Sr2Ge2SeS3 in P21
functional: r2SCAN+rVV10
heat of formation: -1.40 eV/atom

HgGaBSe$_{4}$ in Pc
functional: r2SCAN+rVV10
heat of formation: -0.39 eV/atom

NiIrBe$_{3}$ in I4mm
functional: r2SCAN
heat of formation: -0.47 eV/atom

GeBr·H$_{2}$O in Cm
functional: r2SCAN+rVV10
heat of formation: -0.77 eV/atom

RuPd$_{2}$ in Immm
functional: PBEsol
heat of formation: 0.19 eV/atom

elpasolite Cs$_{2}$KCoF$_{6}$
functional: r2SCAN+rVV10
heat of formation: -2.84 eV/atom

RbNaSiO$_{3}$ in P2$_{1}$
functional: r2SCAN
heat of formation: -2.51 eV/atom

Ba$_{4}$PtHg$_{3}$ in Im$\bar{3}$m
functional: r2SCAN+rVV10
heat of formation: -0.60 eV/atom

BaCaSb in I4/mmm
functional: r2SCAN+rVV10
heat of formation: -1.16 eV/atom

pyrochlore-type La$_{2}$Zr$_{2}$O$_{7}$
functional: r2SCAN
heat of formation: -3.80 eV/atom
experiment: formation enthalpy -4102 kJ/mol (powder, 298 K, high-temperature oxide melt drop solution calorimetry)

ZrTaN$_{3}$ in R3c
functional: r2SCAN
heat of formation: -1.48 eV/atom

Hf3GeO8 in I-42m
functional: PBEsol
heat of formation: -3.10 eV/atom

K$_{2}$GeCl$_{4}$F$_{2}$ in C2/m
functional: r2SCAN
heat of formation: -2.05 eV/atom

MgSnGeO$_{5}$ in C2/c
functional: HSE06
heat of formation: -1.97 eV/atom

NaSbSe$_{2}$ in Fd$\bar{3}$m
functional: r2SCAN
heat of formation: -0.72 eV/atom

ThPtAu in I4/mmm
functional: r2SCAN
heat of formation: -1.04 eV/atom